C16H22Cl6F2N2Sn (P-1): calculated and measured properties

Volume: calculated: r²SCAN+rVV10 11.25 Å³/atom | experiment: 11.93 Å³/atom (293 K, diffraction)
Band gap: calculated: r²SCAN+rVV10 3.05 eV; HSE 3.79 eV | experiment: 4.24 eV (optical gap)